Calculated properties

CaHfIr$_{2}$ (110) (No. 225) by r2SCAN → surface energy σ 1.44 J m-2
Zn$_{2}$HfO$_{4}$ (110) (No. 91) by r2SCAN → surface energy σ 1.16 J m-2
BaAl2Si2O8 (P-3) by r²SCAN+rVV10 → mean atomic volume 14.5 Å^3/atom [observed: BaAl2Si2O8 (P21/c): volume 14.35 Å³/atom (diffraction)]
inverse Heusler Mn$_{2}$CoSi, neutral cobalt monovacancy, Co-rich by r2SCAN → formation enthalpy 0.74 eV
TlGa$_{7}$Al$_{24}$N$_{32}$ (No. 8) by r²SCANh → calculated band gap E$_{g}$ 4.27 eV
Li$_{7}$In$_{2}$ (No. 164) by r2SCAN → net spin moment 0.00 μB per atom
BaZr(BO$_{3}$)$_{2}$ (No. 167) by r2SCAN → ΔE$_{f}$ -3.18 eV per atom
FeSn$_{3}$ (No. 64) by r2SCAN → mass per unit volume 7.49 g cm⁻³, E$_{hull}$ (compound itself excluded from the hull) 160 meV per atom, cohesive energy 3.45 eV per atom, electronic DOS g(E$_{F}$) 0.41 per eV per atom
Cs7BaHg4Ge4Te16 (C2) by HSEsol → calculated band gap E$_{g}$ 0.00 eV
Ag$_{2}$HgGeTe$_{2}$S$_{2}$ (No. 5), substitutional boron on the germanium site by a hydrogen-like model (on r²SCAN+rVV10's band mass) (remark: a hydrogen-like estimate) → energy of the defect's acceptor level (E$_{VBM}$ = 0) 0.04 eV, min(E$_{T}$ − E$_{V}$, E$_{C}$ − E$_{T}$) for the deepest defect level 0.04 eV
CuGeAsS (010) (No. 31) by r²SCAN+rVV10 → surface energy σ 0.57 J m-2
Ba$_{4}$Ta$_{2}$O$_{9}$ (No. 176) by r2SCAN → mean atomic volume 17.7 Å^3/atom [observed: volume 17.83 Å³/atom (diffraction)]
BaGaGe (No. 194) by r2SCAN → ΔE$_{f}$ -0.65 eV per atom
YRuSi (No. 129) by r2SCAN (remark: another defect is cheaper) → lowest formation energy of an A$_{B}$ + B$_{A}$ antisite defect pair 3.66 eV
HfAl$_{4}$C$_{4}$ (No. 164), single nitrogen impurity atom by r2SCAN → heat of solution of nitrogen on the carbon sublattice -3.43 eV, enthalpy of solution of N substituting for C at the solubility limit -0.55 eV, relaxation volume of N on the C site -3.7 Å^3
Ru$_{7}$B$_{3}$ (No. 186) by r2SCAN → calculated band gap E$_{g}$ 0.00 eV [observed: band gap 0 eV (a metal, no gap)]
hafnon (HfSiO$_{4}$) by an optimally tuned hybrid with spin-orbit coupling → calculated band gap E$_{g}$ 8.51 eV [observed: HfSiO4 (amorphous): band gap 6.0 eV]
Ti$_{5}$CuBi$_{3}$ (10-10) (No. 193) by r²SCAN+rVV10 → surface energy σ 1.20 J m-2
La$_{3}$Si$_{2}$O (No. 65) by r²SCAN+rVV10 → largest local moment 0.14 μ_B, saturation magnetisation μ_0M_s 0.06 T, modulus of the electron spin polarization P(E$_{F}$) 16 %
Mg$_{18}$Zn$_{8}$FeO$_{27}$ (No. 12) by r2SCAN → incompressibility 174 GPa
GaRuO$_{4}$ (No. 14) by r2SCAN → mass per unit volume 6.28 g cm⁻³, E$_{hull}$ (compound itself excluded from the hull) 5 meV per atom, cohesive energy 4.86 eV per atom
Cu$_{4}$ZnGe$_{2}$S$_{7}$ (010) (No. 9) by r2SCAN → surface energy σ 0.52 J m-2
ordered Mg$_{0.25}$Zn$_{0.75}$Se (No. 121) by r2SCAN → hydrogenic donor ionization energy E$_{D}$ 29.1 meV, donor Bohr radius 28.3 Å, static relative permittivity ε$_{r}$ screening a point charge 8.7
B2 ZrCo (Pm-3m) by r2SCAN → majority-minus-minority spin polarisation of the current 44 %, smallest principal plasma frequency 5.11 eV, highest Drude plasma frequency along any direction 5.11 eV, ρλ figure of merit 10.9 10⁻¹⁶ Ω m², ρ × λ (best axis) 10.9 10⁻¹⁶ Ω m², ρλ along the worst axis 10.9 10⁻¹⁶ Ω m²